Simulation summary

compound & symmetry & case & lab value & theory & V/N [Å^3/atom] \\
\hline
Ba$_{4}$Ge$_{4}$MgSr$_{3}$ & #6 & - & - & PBEsol & 33.1 \\
geikielite (MgO$_{3}$Ti) & - & R$\bar{3}$ ordering, 25% unlike pairs & MgO3Ti (R-3): volume 10.25 Å³/atom (diffraction) & PBEsol & 10.2 \\
AgAu$_{5}$In$_{4}$Sb$_{4}$ & #2 & at 1.5 gigapascals & - & BEEF-vdW & 25.4 \\
orthorhombic CoGeRu3Si2Zr2 & Amm2, no. 38 & - & - & HSE06 & 14.8 \\